Relaxed structures from a DFT study of interstitial Fe in TiO2 (I41/amd)

They can include metastable forms and reference structures, such as a clean host or a free molecule. Learned potentials proposed many of the starting structures, and made any amorphous part.

A periodic cell (FeO48Ti24, charge +5, net moment 3 μB), relaxed in HSE06 with forces of up to 0.11 eV/Å left:
73
Lattice="0 0 9.58 -7.5551 7.5551 0 -9.4438 -1.8888 4.79" pbc="T T T"
Ti -3.722 2.879 1.182
Ti -7.385 6.758 1.154
O -9.451 6.409 1.37
O -5.629 2.847 1.582
O -7.595 2.716 3.089
O -11.303 6.69 3.087
O -7.596 6.663 3.077
O -3.789 2.834 3.158
Ti -5.702 -0.942 3.586
Ti -9.421 2.69 3.587
Ti -5.648 2.799 3.583
Ti -9.483 6.718 3.587
O -9.442 4.705 3.905
O -9.463 0.884 3.953
O -5.667 0.928 3.99
O -1.877 0.97 3.953
O -13.133 4.716 3.997
O -5.747 4.696 3.995
O -13.148 2.85 5.538
O -9.436 2.805 5.466
O -9.482 6.607 5.468
O -5.621 -0.966 5.554
O -9.486 -0.927 5.564
O -5.74 2.826 5.553
Ti -9.449 4.704 5.718
Ti -13.189 4.738 5.928
Ti -5.705 4.675 5.926
Ti -9.421 0.937 5.992
Ti -5.672 0.93 5.971
Ti -1.923 0.916 5.991
O -15.056 4.706 6.344
O -7.562 0.896 6.377
O -11.32 0.965 6.392
O -3.785 0.981 6.377
O -11.177 4.718 6.54
O -7.729 4.699 6.541
O -1.908 0.834 7.935
O -5.672 0.922 7.931
O -9.437 1.004 7.936
O -5.619 4.715 7.95
O -13.279 4.697 7.951
Ti -7.548 0.898 8.335
Ti -11.327 0.966 8.321
Ti -3.797 0.961 8.333
Ti -15.195 4.704 8.386
Ti -11.527 4.736 8.368
Ti -7.37 4.676 8.368
O -9.45 4.706 8.736
O -7.574 -0.976 8.778
O -11.445 2.841 8.822
O -7.434 2.819 8.821
O -3.762 2.832 8.775
O -11.463 6.592 8.823
O -7.451 6.571 8.823
O -7.587 0.876 10.35
O -15.218 4.675 10.329
O -11.311 0.896 10.352
O -3.765 0.984 10.351
O -11.235 4.712 10.494
Fe -9.451 4.708 10.451
O -7.666 4.701 10.492
Ti -3.963 -0.772 10.747
Ti -7.386 2.631 10.749
Ti -11.512 2.653 10.732
Ti -7.624 -1.023 10.76
O -9.45 3.005 10.952
O -13.287 2.828 11.131
O -9.472 -0.977 11.184
O -5.72 -0.983 11.16
O -7.555 -0.99 12.74
O -11.303 2.743 12.656
Ti -9.465 -1.001 13.112
Ti -13.148 2.819 13.178

A periodic cell (FeO48Ti24, charge +4, net moment 4 μB), relaxed in HSE06 with forces of up to 0.12 eV/Å left:
73
Lattice="0 0 9.58 -7.5551 7.5551 0 -9.4438 -1.8888 4.79" pbc="T T T"
Ti -3.733 2.877 1.18
Ti -7.411 6.754 1.176
O -9.449 6.434 1.468
O -5.64 2.843 1.585
O -7.578 2.729 3.114
O -11.321 6.676 3.113
O -7.573 6.661 3.106
O -3.787 2.825 3.156
Ti -5.695 -0.947 3.591
Ti -9.432 2.709 3.575
Ti -5.654 2.805 3.589
Ti -9.473 6.7 3.576
O -9.441 4.705 3.94
O -9.458 0.898 3.961
O -5.666 0.928 3.996
O -1.881 0.957 3.961
O -13.16 4.713 3.995
O -5.721 4.699 3.993
O -13.179 2.843 5.541
O -9.443 2.808 5.487
O -9.475 6.605 5.489
O -5.644 -0.965 5.556
O -9.479 -0.926 5.569
O -5.718 2.825 5.554
Ti -9.447 4.704 5.758
Ti -13.196 4.732 5.941
Ti -5.699 4.68 5.94
Ti -5.672 0.93 5.97
Ti -1.918 0.904 5.99
Ti -9.427 0.95 5.991
O -7.563 0.913 6.381
O -11.325 0.968 6.393
O -3.785 0.963 6.381
O -15.07 4.699 6.353
O -11.228 4.715 6.467
O -7.674 4.702 6.468
O -5.672 0.922 7.934
O -1.904 0.853 7.939
O -9.441 0.988 7.939
O -13.25 4.703 7.941
O -5.649 4.71 7.939
Ti -7.55 0.908 8.339
Ti -11.334 0.965 8.329
Ti -3.796 0.951 8.338
Ti -11.436 4.731 8.326
Ti -7.462 4.68 8.328
Ti -15.151 4.704 8.382
O -9.45 4.705 8.505
O -7.56 -0.969 8.782
O -11.429 2.83 8.823
O -7.456 2.816 8.821
O -3.777 2.825 8.78
O -11.44 6.596 8.823
O -7.468 6.582 8.825
O -15.185 4.682 10.331
O -11.317 0.895 10.357
O -7.589 0.884 10.356
O -3.764 0.975 10.357
Fe -9.451 4.708 10.404
O -11.234 4.71 10.454
O -7.667 4.703 10.453
Ti -7.612 -1.021 10.758
Ti -3.939 -0.786 10.759
Ti -7.41 2.645 10.761
Ti -11.488 2.658 10.752
O -9.451 2.98 11.05
O -13.274 2.832 11.141
O -9.466 -0.983 11.184
O -5.709 -0.979 11.163
O -7.557 -0.98 12.738
O -11.327 2.746 12.685
Ti -9.456 -1 13.119
Ti -13.193 2.82 13.174

A periodic cell (FeO48Ti24, charge +1, net moment 1 μB), relaxed in HSE06 with forces of up to 0.14 eV/Å left:
73
Lattice="0 0 9.58 -7.5551 7.5551 0 -9.4438 -1.8888 4.79" pbc="T T T"
Ti -3.763 2.844 1.184
Ti -7.52 6.645 1.204
O -5.653 2.835 1.608
O -9.451 6.726 1.556
O -7.549 2.801 3.162
O -3.77 2.836 3.16
O -11.341 6.634 3.17
O -7.546 6.632 3.172
Ti -5.666 -0.939 3.592
Ti -9.44 2.778 3.614
Ti -5.671 2.828 3.592
Ti -9.46 6.658 3.618
O -9.423 4.723 3.872
O -9.454 0.933 3.991
O -5.665 0.946 4.004
O -1.873 0.96 4.004
O -13.21 4.726 4.008
O -5.67 4.72 4.003
O -9.45 2.853 5.535
O -9.463 6.593 5.539
O -9.409 -0.917 5.558
O -5.671 -0.939 5.565
O -13.223 2.838 5.556
O -5.668 2.835 5.561
Ti -9.43 0.919 5.99
Ti -5.664 0.945 5.978
Ti -1.894 0.951 5.994
Ti -13.242 4.732 5.966
Ti -9.439 4.714 5.986
Ti -5.661 4.716 5.961
O -3.782 0.942 6.394
O -11.327 0.953 6.392
O -7.551 0.972 6.396
O -15.088 4.734 6.404
O -11.327 4.728 6.402
O -7.559 4.724 6.396
O -9.439 0.95 7.946
O -9.438 4.708 7.935
O -5.667 0.939 7.956
O -1.895 0.925 7.951
O -13.208 4.715 7.966
O -5.676 4.725 7.959
Ti -11.362 4.733 8.326
Ti -7.529 4.712 8.335
Ti -7.55 0.94 8.365
Ti -11.342 0.961 8.354
Ti -3.782 0.954 8.366
Ti -15.132 4.73 8.382
O -7.548 -0.945 8.79
O -11.34 2.84 8.804
O -7.536 2.842 8.805
O -3.769 2.841 8.778
O -11.34 6.597 8.8
O -7.561 6.595 8.81
O -7.548 0.927 10.346
O -3.815 0.975 10.333
O -11.366 0.928 10.355
O -15.126 4.719 10.35
O -11.273 4.717 10.435
O -7.605 4.712 10.432
Ti -7.569 -0.963 10.772
Ti -11.395 2.769 10.765
Ti -7.489 2.765 10.768
Ti -11.395 6.671 10.761
O -9.448 2.792 11.142
O -9.454 -0.947 11.185
O -5.692 -0.936 11.195
O -13.239 2.839 11.182
Fe -9.469 4.768 11.241
O -7.567 -0.963 12.749
O -11.341 2.817 12.741
Ti -9.437 -0.972 13.16
Ti -13.205 2.833 13.178

A periodic cell (FeO48Ti24, charge +1, net moment 3 μB), relaxed in HSE06:
73
Lattice="0 0 9.58 -7.5551 7.5551 0 -9.4438 -1.8888 4.79" pbc="T T T"
Ti -3.772 2.851 1.181
Ti -7.529 6.669 1.188
O -5.664 2.853 1.6
O -9.448 6.804 1.581
O -7.551 2.819 3.162
O -3.779 2.834 3.154
O -11.34 6.623 3.169
O -7.55 6.605 3.167
Ti -5.661 -0.942 3.587
Ti -9.44 2.762 3.612
Ti -5.673 2.83 3.59
Ti -9.457 6.674 3.62
O -9.442 4.723 3.863
O -9.46 0.922 4.001
O -5.666 0.946 4
O -1.873 0.973 4.012
O -13.219 4.73 4.007
O -5.664 4.718 4.006
O -9.45 2.851 5.546
O -9.388 -0.916 5.555
O -5.679 -0.94 5.563
O -13.218 2.841 5.554
O -5.666 2.834 5.56
O -9.451 6.596 5.553
Ti -9.434 0.931 5.993
Ti -5.663 0.943 5.974
Ti -1.892 0.947 5.995
Ti -13.241 4.733 5.97
Ti -9.446 4.716 6.004
Ti -5.659 4.712 5.967
O -11.332 0.941 6.391
O -3.781 0.939 6.392
O -7.553 0.97 6.394
O -15.097 4.719 6.395
O -11.335 4.735 6.403
O -7.556 4.721 6.401
O -5.666 0.935 7.946
O -9.442 4.707 7.924
O -9.443 0.948 7.951
O -1.891 0.93 7.955
O -13.217 4.716 7.967
O -5.67 4.725 7.963
Ti -11.366 4.735 8.337
Ti -7.527 4.711 8.34
Ti -7.549 0.931 8.356
Ti -11.347 0.958 8.352
Ti -3.782 0.962 8.358
Ti -15.134 4.719 8.378
O -7.555 -0.951 8.779
O -11.343 2.841 8.802
O -7.532 2.835 8.8
O -3.766 2.844 8.772
O -11.336 6.604 8.8
O -7.555 6.598 8.803
O -7.521 0.916 10.338
O -3.837 0.982 10.328
O -15.127 4.716 10.348
O -11.387 0.926 10.354
O -11.226 4.723 10.41
O -7.669 4.715 10.409
Ti -7.556 -0.97 10.764
Ti -7.5 2.745 10.759
Ti -11.382 2.761 10.759
Ti -11.376 6.688 10.758
O -5.677 -0.952 11.186
O -9.448 -0.935 11.182
O -9.447 2.697 11.162
O -13.235 2.848 11.178
Fe -9.443 4.756 11.377
O -7.56 -0.956 12.739
O -11.341 2.839 12.739
Ti -9.43 -0.965 13.147
Ti -13.203 2.84 13.173

A periodic cell (FeO48Ti24), relaxed in HSE06:
73
Lattice="0 0 9.58 -7.5551 7.5551 0 -9.4438 -1.8888 4.79" pbc="T T T"
Ti -3.768 2.845 1.193
Ti -7.517 6.654 1.193
O -9.443 6.677 1.504
O -5.647 2.813 1.621
O -7.566 2.818 3.158
O -3.776 2.845 3.176
O -11.324 6.611 3.158
O -7.561 6.614 3.156
Ti -5.668 -0.944 3.59
Ti -5.664 2.83 3.591
Ti -9.449 2.857 3.578
Ti -9.438 6.574 3.572
O -9.459 0.948 3.984
O -5.659 0.945 4.006
O -1.876 0.942 3.987
O -13.199 4.727 4.012
O -9.424 4.718 4.049
O -5.685 4.719 4.01
O -9.456 2.831 5.546
O -9.457 6.612 5.545
O -9.406 -0.912 5.556
O -5.667 -0.937 5.564
O -13.234 2.84 5.568
O -5.685 2.832 5.564
Ti -5.667 0.945 5.986
Ti -1.896 0.931 5.971
Ti -9.436 0.959 5.976
Ti -13.21 4.731 5.995
Ti -9.449 4.725 5.983
Ti -5.687 4.715 5.994
O -11.332 0.938 6.402
O -3.784 0.945 6.402
O -7.554 0.963 6.404
O -11.336 4.734 6.418
O -7.556 4.732 6.421
O -15.082 4.763 6.41
O -9.446 4.699 7.912
O -5.667 0.939 7.96
O -1.894 0.919 7.955
O -9.442 0.96 7.957
O -13.218 4.71 7.981
O -5.671 4.731 7.983
Ti -11.333 0.923 8.375
Ti -7.555 0.941 8.377
Ti -3.775 0.949 8.374
Ti -15.094 4.716 8.38
Ti -11.304 4.712 8.391
Ti -7.589 4.729 8.393
O -7.563 -0.947 8.794
O -11.33 2.84 8.812
O -7.544 2.843 8.811
O -3.76 2.838 8.793
O -11.335 6.601 8.809
O -7.568 6.605 8.811
O -11.372 0.918 10.349
O -7.539 0.926 10.35
O -3.81 0.967 10.347
O -15.11 4.719 10.357
O -11.384 4.721 10.462
O -7.502 4.726 10.468
Ti -7.567 -0.955 10.771
Ti -11.381 2.793 10.776
Ti -7.515 2.793 10.774
Fe -9.442 4.739 10.773
Ti -11.375 6.655 10.77
O -9.449 2.797 11.084
O -9.45 -0.932 11.188
O -5.688 -0.916 11.199
O -13.254 2.802 11.198
O -11.328 2.838 12.734
O -7.56 -0.963 12.755
Ti -9.444 -0.926 13.164
Ti -13.243 2.838 13.172

A periodic cell (FeO48Ti24, net moment 2 μB), relaxed in HSE06 with forces of up to 0.10 eV/Å left:
73
Lattice="0 0 9.58 -7.5551 7.5551 0 -9.4438 -1.8888 4.79" pbc="T T T"
Ti -3.755 2.861 1.193
Ti -7.491 6.686 1.2
O -5.645 2.819 1.617
O -9.466 6.669 1.586
O -7.552 2.828 3.168
O -3.777 2.843 3.177
O -11.343 6.607 3.17
O -7.566 6.602 3.174
Ti -5.671 -0.944 3.603
Ti -9.436 2.8 3.626
Ti -5.654 2.826 3.603
Ti -9.445 6.638 3.63
O -9.449 0.943 3.989
O -5.666 0.942 4.005
O -1.891 0.946 3.995
O -13.219 4.723 4.009
O -9.443 4.721 4.017
O -5.667 4.719 4.007
O -9.42 -0.912 5.557
O -5.665 -0.942 5.567
O -13.227 2.835 5.567
O -9.444 2.829 5.559
O -5.672 2.829 5.565
O -9.448 6.612 5.564
Ti -9.432 0.947 5.994
Ti -5.67 0.95 5.986
Ti -1.907 0.95 5.994
Ti -13.228 4.741 5.979
Ti -9.45 4.727 5.986
Ti -5.672 4.713 5.975
O -11.337 0.946 6.401
O -3.779 0.941 6.401
O -7.555 0.952 6.402
O -15.085 4.747 6.411
O -11.336 4.726 6.404
O -7.552 4.718 6.404
O -9.446 0.946 7.958
O -5.666 0.944 7.961
O -1.887 0.941 7.959
O -13.224 4.726 7.974
O -9.442 4.718 7.95
O -5.661 4.726 7.972
Ti -11.362 4.718 8.337
Ti -7.524 4.714 8.337
Ti -11.328 0.946 8.368
Ti -7.55 0.931 8.363
Ti -3.779 0.946 8.364
Ti -15.114 4.714 8.386
O -7.565 -0.947 8.791
O -11.33 2.839 8.794
O -7.546 2.832 8.797
O -3.762 2.842 8.788
O -11.334 6.619 8.799
O -7.565 6.605 8.799
O -3.812 0.977 10.348
O -11.35 0.92 10.351
O -7.542 0.924 10.351
O -15.111 4.722 10.357
O -11.381 4.735 10.382
O -7.521 4.707 10.384
Ti -7.584 -0.969 10.772
Ti -7.469 2.747 10.771
Ti -11.415 2.767 10.772
Fe -9.45 4.744 10.772
Ti -11.424 6.703 10.773
O -9.442 -0.944 11.19
O -5.698 -0.916 11.2
O -13.248 2.805 11.195
O -9.429 2.812 11.162
O -11.327 2.845 12.745
O -7.562 -0.961 12.76
Ti -9.441 -0.954 13.158
Ti -13.214 2.831 13.178

A periodic cell (FeO48Ti24, net moment 2 μB), relaxed in HSE06 with forces of up to 0.13 eV/Å left:
73
Lattice="0 0 9.58 -7.5551 7.5551 0 -9.4438 -1.8888 4.79" pbc="T T T"
Ti -3.756 2.841 1.196
Ti -7.491 6.652 1.2
O -5.64 2.78 1.619
O -9.457 6.496 1.554
O -7.563 2.805 3.157
O -3.776 2.841 3.182
O -11.336 6.62 3.157
O -7.575 6.627 3.161
Ti -5.68 -0.946 3.607
Ti -9.43 2.8 3.611
Ti -5.646 2.818 3.603
Ti -9.45 6.63 3.613
O -9.446 0.939 3.985
O -5.664 0.937 4.007
O -1.898 0.939 3.988
O -13.202 4.716 3.995
O -9.444 4.716 4.017
O -5.687 4.716 3.994
O -5.648 -0.95 5.566
O -9.469 -0.942 5.565
O -13.236 2.825 5.564
O -9.426 2.82 5.55
O -5.685 2.826 5.564
O -9.45 6.61 5.553
Ti -9.453 4.72 5.943
Ti -9.437 0.939 5.986
Ti -5.674 0.943 5.986
Ti -1.909 0.945 5.982
Ti -13.228 4.731 5.973
Ti -5.674 4.709 5.963
O -7.555 0.923 6.395
O -11.332 0.963 6.402
O -3.771 0.951 6.396
O -11.315 4.705 6.398
O -7.559 4.72 6.403
O -15.098 4.767 6.394
O -13.253 4.708 7.945
O -5.633 4.728 7.946
O -9.441 0.949 7.954
O -5.665 0.942 7.962
O -1.891 0.926 7.953
O -9.438 4.716 8.09
Ti -11.387 4.714 8.337
Ti -7.492 4.705 8.335
Ti -7.552 0.934 8.366
Ti -3.774 0.932 8.369
Ti -11.321 0.951 8.368
Ti -15.114 4.718 8.386
O -7.559 -0.943 8.801
O -11.337 2.829 8.794
O -7.53 2.831 8.787
O -3.769 2.829 8.8
O -11.353 6.613 8.79
O -7.551 6.607 8.793
Fe -9.459 4.731 10.142
O -11.305 0.932 10.358
O -7.592 0.94 10.354
O -3.752 0.945 10.355
O -15.098 4.719 10.353
O -11.506 4.723 10.382
O -7.402 4.71 10.381
Ti -7.585 -0.957 10.769
Ti -11.41 2.786 10.774
Ti -7.476 2.785 10.777
Ti -11.422 6.657 10.779
O -9.437 2.952 11.133
O -9.442 -0.967 11.195
O -5.701 -0.884 11.202
O -13.234 2.77 11.185
O -11.32 2.812 12.736
O -7.562 -0.964 12.764
Ti -9.447 -0.971 13.159
Ti -13.211 2.819 13.182

A periodic cell (FeO48Ti24, charge +2, net moment 2 μB), relaxed in HSE06 with forces of up to 0.16 eV/Å left:
73
Lattice="0 0 9.58 -7.5551 7.5551 0 -9.4438 -1.8888 4.79" pbc="T T T"
Ti -3.746 2.852 1.189
Ti -7.464 6.683 1.199
O -9.45 6.471 1.534
O -5.645 2.822 1.605
O -7.564 2.775 3.147
O -11.326 6.648 3.147
O -7.565 6.647 3.144
O -3.776 2.83 3.17
Ti -5.685 -0.943 3.602
Ti -9.436 2.771 3.599
Ti -5.654 2.822 3.598
Ti -9.457 6.662 3.598
O -9.444 0.929 3.987
O -5.661 0.939 4.01
O -1.885 0.948 3.986
O -13.182 4.718 3.996
O -9.436 4.717 4.018
O -5.694 4.715 3.995
O -9.44 2.826 5.536
O -9.463 6.609 5.536
O -5.655 -0.953 5.565
O -9.475 -0.937 5.572
O -13.217 2.839 5.555
O -5.696 2.833 5.562
Ti -9.441 4.715 5.892
Ti -9.431 0.939 5.99
Ti -5.666 0.939 5.98
Ti -1.902 0.937 5.988
Ti -13.206 4.727 5.965
Ti -5.678 4.705 5.963
O -7.558 0.93 6.394
O -11.329 0.972 6.402
O -3.779 0.964 6.394
O -15.092 4.733 6.38
O -11.292 4.719 6.426
O -7.598 4.724 6.427
O -1.895 0.906 7.947
O -9.439 0.957 7.948
O -13.237 4.709 7.94
O -5.652 4.72 7.939
O -5.667 0.934 7.95
O -9.444 4.716 8.187
Ti -7.551 0.934 8.363
Ti -3.784 0.946 8.362
Ti -11.331 0.965 8.361
Ti -15.115 4.718 8.386
Ti -11.377 4.729 8.355
Ti -7.511 4.706 8.357
O -7.547 -0.952 8.799
O -11.364 2.83 8.805
O -7.506 2.824 8.803
O -3.775 2.831 8.797
O -11.377 6.61 8.804
O -7.518 6.605 8.806
Fe -9.448 4.72 10.237
O -15.129 4.708 10.346
O -11.312 0.927 10.361
O -7.587 0.926 10.362
O -3.756 0.955 10.363
O -11.367 4.719 10.398
O -7.532 4.717 10.398
Ti -7.587 -0.974 10.769
Ti -7.457 2.739 10.777
Ti -11.423 2.751 10.777
Ti -11.433 6.695 10.777
O -9.443 2.968 11.115
O -9.453 -0.967 11.192
O -5.692 -0.931 11.188
O -13.243 2.817 11.169
O -11.323 2.783 12.723
O -7.557 -0.963 12.753
Ti -9.449 -0.975 13.149
Ti -13.218 2.827 13.176

A periodic cell (FeO48Ti24, charge +2, net moment 4 μB), relaxed in HSE06 with forces of up to 0.15 eV/Å left:
73
Lattice="0 0 9.58 -7.5551 7.5551 0 -9.4438 -1.8888 4.79" pbc="T T T"
Ti -3.731 2.85 1.193
Ti -7.434 6.694 1.205
O -9.448 6.468 1.54
O -5.628 2.796 1.612
O -7.555 2.784 3.145
O -11.334 6.642 3.145
O -7.557 6.641 3.141
O -3.769 2.837 3.177
Ti -5.693 -0.942 3.606
Ti -9.435 2.782 3.583
Ti -5.646 2.821 3.606
Ti -9.458 6.652 3.583
O -9.446 0.936 3.983
O -5.662 0.939 4.013
O -1.88 0.941 3.982
O -13.189 4.717 3.998
O -9.438 4.716 4.018
O -5.688 4.716 3.998
O -9.441 2.826 5.534
O -9.463 6.609 5.534
O -9.459 -0.929 5.574
O -5.656 -0.95 5.563
O -13.223 2.835 5.56
O -5.693 2.83 5.563
Ti -9.442 4.716 5.905
Ti -5.666 0.939 5.984
Ti -1.91 0.924 5.986
Ti -9.423 0.952 5.986
Ti -13.19 4.729 5.963
Ti -5.695 4.703 5.962
O -7.554 0.94 6.396
O -11.322 0.964 6.402
O -3.782 0.955 6.397
O -11.302 4.72 6.416
O -7.589 4.724 6.416
O -15.077 4.761 6.383
O -1.898 0.911 7.947
O -9.436 0.954 7.947
O -13.243 4.704 7.941
O -5.645 4.722 7.94
O -5.666 0.933 7.956
O -9.443 4.715 8.138
Ti -7.554 0.939 8.364
Ti -3.783 0.941 8.364
Ti -11.323 0.959 8.362
Ti -15.115 4.723 8.395
Ti -11.394 4.726 8.355
Ti -7.493 4.708 8.357
O -7.553 -0.948 8.803
O -11.337 2.824 8.81
O -7.524 2.825 8.808
O -3.77 2.826 8.803
O -11.356 6.608 8.81
O -7.544 6.609 8.811
Fe -9.448 4.72 10.2
O -11.329 0.921 10.363
O -7.582 0.929 10.365
O -3.763 0.952 10.366
O -15.124 4.711 10.351
O -11.451 4.716 10.384
O -7.445 4.72 10.384
Ti -7.602 -0.973 10.771
Ti -11.454 2.74 10.782
Ti -7.427 2.737 10.784
Ti -11.464 6.698 10.785
O -9.444 2.974 11.121
O -9.458 -0.96 11.192
O -5.709 -0.908 11.192
O -13.257 2.793 11.172
O -11.331 2.785 12.72
O -7.565 -0.968 12.757
Ti -9.457 -0.97 13.152
Ti -13.219 2.823 13.186

A periodic cell (FeO48Ti24, charge +3, net moment 3 μB), relaxed in HSE06:
73
Lattice="0 0 9.58 -7.5551 7.5551 0 -9.4438 -1.8888 4.79" pbc="T T T"
Ti -3.729 2.87 1.188
Ti -7.418 6.729 1.191
O -9.445 6.451 1.488
O -5.635 2.835 1.598
O -7.571 2.76 3.131
O -11.317 6.666 3.13
O -7.568 6.661 3.125
O -3.78 2.831 3.168
Ti -5.689 -0.94 3.602
Ti -9.434 2.761 3.593
Ti -5.649 2.819 3.601
Ti -9.461 6.672 3.595
O -9.446 0.925 3.982
O -5.661 0.939 4.006
O -1.881 0.952 3.981
O -13.167 4.72 4
O -9.437 4.716 3.999
O -5.707 4.713 3.999
O -9.441 2.825 5.52
O -9.464 6.61 5.52
O -5.651 -0.954 5.562
O -9.466 -0.924 5.575
O -13.198 2.846 5.553
O -5.698 2.834 5.561
Ti -9.441 4.714 5.86
Ti -5.666 0.939 5.98
Ti -1.909 0.923 5.991
Ti -9.423 0.953 5.992
Ti -13.185 4.734 5.96
Ti -5.7 4.698 5.958
O -7.557 0.933 6.391
O -11.322 0.971 6.4
O -3.779 0.963 6.391
O -15.074 4.72 6.37
O -11.268 4.723 6.444
O -7.623 4.72 6.444
O -5.667 0.933 7.945
O -1.896 0.892 7.948
O -9.438 0.972 7.949
O -13.239 4.712 7.948
O -5.649 4.719 7.947
Ti -11.329 0.964 8.35
O -9.443 4.715 8.302
Ti -7.549 0.93 8.354
Ti -3.787 0.952 8.352
Ti -15.125 4.717 8.39
Ti -11.395 4.732 8.351
Ti -7.494 4.703 8.352
O -7.554 -0.954 8.793
O -11.396 2.829 8.816
O -7.477 2.823 8.815
O -3.771 2.832 8.792
O -11.406 6.611 8.816
O -7.488 6.605 8.817
O -15.152 4.7 10.343
O -11.32 0.915 10.364
O -7.581 0.91 10.363
O -3.761 0.971 10.365
O -11.296 4.718 10.42
Fe -9.446 4.72 10.38
O -7.596 4.716 10.419
Ti -7.604 -0.992 10.766
Ti -11.47 2.705 10.768
Ti -7.417 2.694 10.773
Ti -11.475 6.742 10.771
O -9.445 2.987 11.07
O -9.457 -0.965 11.19
O -5.701 -0.949 11.176
O -13.26 2.832 11.16
O -7.553 -0.963 12.748
O -11.321 2.767 12.705
Ti -9.452 -0.974 13.139
Ti -13.21 2.83 13.182

A periodic cell (FeO48Ti24, charge +3, net moment 5 μB), relaxed in HSE06 with forces of up to 0.17 eV/Å left:
73
Lattice="0 0 9.58 -7.5551 7.5551 0 -9.4438 -1.8888 4.79" pbc="T T T"
Ti -3.725 2.863 1.189
Ti -7.41 6.731 1.19
O -9.446 6.457 1.524
O -5.625 2.817 1.604
O -7.556 2.77 3.134
O -7.559 6.65 3.127
O -11.332 6.656 3.132
O -3.775 2.83 3.17
Ti -5.693 -0.937 3.604
Ti -9.426 2.75 3.578
Ti -5.645 2.816 3.602
Ti -9.468 6.683 3.579
O -9.448 0.927 3.976
O -5.661 0.939 4.011
O -1.879 0.951 3.975
O -13.176 4.719 4.004
O -9.437 4.716 3.99
O -5.699 4.713 4.003
O -9.44 2.823 5.517
O -9.465 6.612 5.517
O -5.646 -0.953 5.564
O -9.467 -0.923 5.575
O -13.196 2.843 5.557
O -5.703 2.833 5.564
Ti -9.442 4.715 5.835
Ti -5.666 0.94 5.982
Ti -1.912 0.919 5.99
Ti -9.42 0.958 5.991
Ti -13.188 4.736 5.952
Ti -5.697 4.697 5.951
O -7.556 0.931 6.391
O -11.321 0.966 6.4
O -3.78 0.965 6.391
O -15.066 4.739 6.372
O -11.26 4.723 6.453
O -7.631 4.718 6.454
O -5.667 0.933 7.946
O -1.897 0.89 7.945
O -9.436 0.974 7.945
O -13.251 4.709 7.947
O -5.637 4.722 7.946
Ti -11.327 0.969 8.348
Ti -11.442 4.735 8.345
Ti -7.447 4.7 8.348
Ti -7.549 0.934 8.355
Ti -3.788 0.947 8.353
Ti -15.143 4.723 8.397
O -9.444 4.717 8.372
O -7.556 -0.952 8.798
O -11.39 2.824 8.812
O -7.477 2.819 8.812
O -3.77 2.83 8.796
O -11.406 6.615 8.813
O -7.493 6.611 8.815
O -15.152 4.703 10.348
Fe -9.446 4.72 10.315
O -11.32 0.914 10.363
O -7.586 0.916 10.363
O -3.758 0.965 10.364
O -11.366 4.717 10.395
O -7.526 4.718 10.394
Ti -7.608 -0.985 10.768
Ti -11.48 2.703 10.766
Ti -7.403 2.697 10.774
Ti -11.488 6.738 10.773
O -9.444 2.982 11.107
O -9.459 -0.962 11.19
O -5.712 -0.93 11.182
O -13.268 2.812 11.161
O -11.33 2.777 12.705
O -7.558 -0.961 12.751
Ti -9.454 -0.98 13.138
Ti -13.191 2.823 13.188

A periodic cell (FeO48Ti24, charge +4, net moment 4 μB), relaxed in DD-RSH-CAM with forces of up to 0.13 eV/Å left:
73
Lattice="0 0 9.58 -7.5551 7.5551 0 -9.4438 -1.8888 4.79" pbc="T T T"
Ti -3.735 2.875 1.18
Ti -7.408 6.762 1.18
O -9.448 6.434 1.483
O -5.641 2.832 1.596
O -7.58 2.725 3.106
O -3.786 2.826 3.145
O -11.32 6.682 3.105
O -7.57 6.668 3.099
Ti -5.696 -0.947 3.593
Ti -9.434 2.711 3.575
Ti -5.653 2.804 3.59
Ti -9.47 6.698 3.576
O -9.443 4.706 3.947
O -9.456 0.902 3.971
O -5.668 0.928 4.005
O -1.885 0.954 3.971
O -13.171 4.712 4.003
O -5.716 4.7 4.002
O -5.649 -0.966 5.545
O -13.186 2.841 5.532
O -9.443 2.81 5.476
O -5.708 2.825 5.544
O -9.471 6.603 5.477
O -9.464 -0.923 5.559
Ti -9.448 4.704 5.758
Ti -13.201 4.731 5.94
Ti -5.695 4.681 5.939
Ti -5.673 0.93 5.969
Ti -1.917 0.903 5.989
Ti -9.427 0.952 5.99
O -7.563 0.918 6.391
O -11.326 0.964 6.4
O -3.784 0.953 6.391
O -15.072 4.708 6.364
O -11.226 4.716 6.472
O -7.677 4.701 6.472
O -5.673 0.924 7.925
O -1.903 0.864 7.929
O -9.443 0.981 7.929
O -13.246 4.704 7.927
O -5.654 4.709 7.926
Ti -7.549 0.907 8.337
Ti -11.336 0.959 8.327
Ti -3.796 0.951 8.335
Ti -11.435 4.728 8.325
Ti -7.464 4.683 8.326
Ti -15.144 4.705 8.383
O -9.451 4.705 8.503
O -7.561 -0.968 8.791
O -11.426 2.828 8.835
O -7.461 2.819 8.833
O -3.778 2.825 8.789
O -11.435 6.593 8.835
O -7.473 6.584 8.836
O -11.328 0.892 10.347
O -7.578 0.884 10.344
O -3.773 0.975 10.345
O -15.172 4.683 10.323
O -11.249 4.709 10.446
Fe -9.451 4.708 10.396
O -7.651 4.704 10.443
Ti -7.61 -1.018 10.758
Ti -3.942 -0.78 10.763
Ti -11.491 2.649 10.757
Ti -7.407 2.64 10.764
O -9.452 2.98 11.064
O -9.465 -0.984 11.191
O -5.707 -0.969 11.174
O -13.272 2.819 11.152
O -7.558 -0.978 12.727
O -11.33 2.74 12.679
Ti -9.454 -0.993 13.118
Ti -13.2 2.818 13.174
